With HSE, we obtain for TiVO4 (titanium vanadium oxide) in #109 a max abs(m) in V atomic spheres of 0.81 Bohr magnetons.
Calculations on FeRhO4 (iron rhodium oxide) in #14 with HSE yield a max abs(m) in Fe atomic spheres of 3.80 Bohr magnetons, a max abs(m) in Rh atomic spheres of 0.67 Bohr magnetons and a max abs(m) in O atomic spheres of 0.11 Bohr magnetons.
With HSE, we obtain for ZnPtSbO6 in #163 a max abs(m) in Pt atomic spheres of 0.26 Bohr magnetons and a max abs(m) in O atomic spheres of 0.11 Bohr magnetons.
With HSE, we obtain for GaTiF6 (gallium titanium fluoride) in #2 a max abs(m) in Ti atomic spheres of 0.73 Bohr magnetons.
Calculations on FeSb2O4 in #84 with HSE yield a max abs(m) in Fe atomic spheres of 3.44 Bohr magnetons. In the lab, FeSb2O4 (P42/mbc) shows an ordered moment of 3.8 μB (for Fe, roughly, at 4.2 K, by neutron diffraction, on a powder).
Calculations on Ba2FeReO6 (barium iron rhenium oxide) in #139 with HSE yield a max abs(m) in Fe atomic spheres of 3.48 Bohr magnetons and a max abs(m) in Re atomic spheres of 0.44 Bohr magnetons.
Calculations on BaVOF4 in #29 with HSE yield a max abs(m) in V atomic spheres of 0.76 Bohr magnetons.
With HSE, we obtain for Ca2WMoO6 (calcium tungsten molybdenum oxide) in #12 a max abs(m) in Mo atomic spheres of 1.59 Bohr magnetons and a max abs(m) in W atomic spheres of 0.34 Bohr magnetons.
Calculations on Cu2Mn3V(PO4)6 in #1 with HSE yield a max abs(m) in Mn atomic spheres of 3.28 Bohr magnetons, a max abs(m) in Cu atomic spheres of 0.81 Bohr magnetons and a max abs(m) in V atomic spheres of 0.78 Bohr magnetons.
With HSE, we obtain for Ag3ZnF7 (silver zinc fluoride) in #8 a max abs(m) in Ag atomic spheres of 0.60 Bohr magnetons and a max abs(m) in F atomic spheres of 0.11 Bohr magnetons.
Calculations on InTa4Te6Se2 in Imm2 with HSE yield a max abs(m) in Ta atomic spheres of 0.19 Bohr magnetons.
Calculations on CaUGe2O7 in #5 with HSE yield a max abs(m) in U atomic spheres of 1.68 Bohr magnetons.
Calculations on Ni6AlAs (nickel aluminum arsenide) in #123 with HSE yield a max abs(m) in Ni atomic spheres of 0.79 Bohr magnetons.
With HSE, we obtain for YCo2CP in #63 a max abs(m) in Co atomic spheres of 1.41 Bohr magnetons.
With HSE, we obtain for MgMnGaO4 (magnesium manganese gallium oxide) in #91 a max abs(m) in Mn atomic spheres of 3.36 Bohr magnetons.
With HSE, we obtain for Ba2Ti2F11 (barium titanium fluoride) in #154 a max abs(m) in Ti atomic spheres of 0.36 Bohr magnetons.
With HSE, we obtain for CsCr(AsO4)2 in #12 a max abs(m) in Cr atomic spheres of 1.07 Bohr magnetons.
Calculations on Tl3Mn2SnCl9 (thallium manganese tin chloride) in #164 with HSE yield a max abs(m) in Mn atomic spheres of 4.42 Bohr magnetons.
With HSE, we obtain for Tutton's salt Rb2Cr(SO4)2·6H2O a max abs(m) in Cr atomic spheres of 3.18 Bohr magnetons.
Calculations on YCoAsH in #129 with HSE yield a max abs(m) in Co atomic spheres of 1.28 Bohr magnetons.
With HSE, we obtain for Na2PbMnBr8 (sodium lead manganese bromide) in #10 a max abs(m) in Mn atomic spheres of 3.98 Bohr magnetons, a max abs(m) in Br atomic spheres of 0.19 Bohr magnetons and a max abs(m) in Pb atomic spheres of 0.15 Bohr magnetons.
With HSE, we obtain for CuWO4 in P21/c a max abs(m) in Cu atomic spheres of 0.76 Bohr magnetons. When CuWO4 (triclinic cuproscheelite, P-1) is measured, the ordered moment is 0.67 μB (for Cu).
With HSE, we obtain for KFe2I8 (potassium iron iodide) in #12 a max abs(m) in Fe atomic spheres of 3.83 Bohr magnetons and a max abs(m) in I atomic spheres of 0.12 Bohr magnetons.
Calculations on KBaFeO3 (potassium barium iron oxide) in #64 with HSE yield a max abs(m) in Fe atomic spheres of 3.70 Bohr magnetons and a max abs(m) in O atomic spheres of 0.21 Bohr magnetons.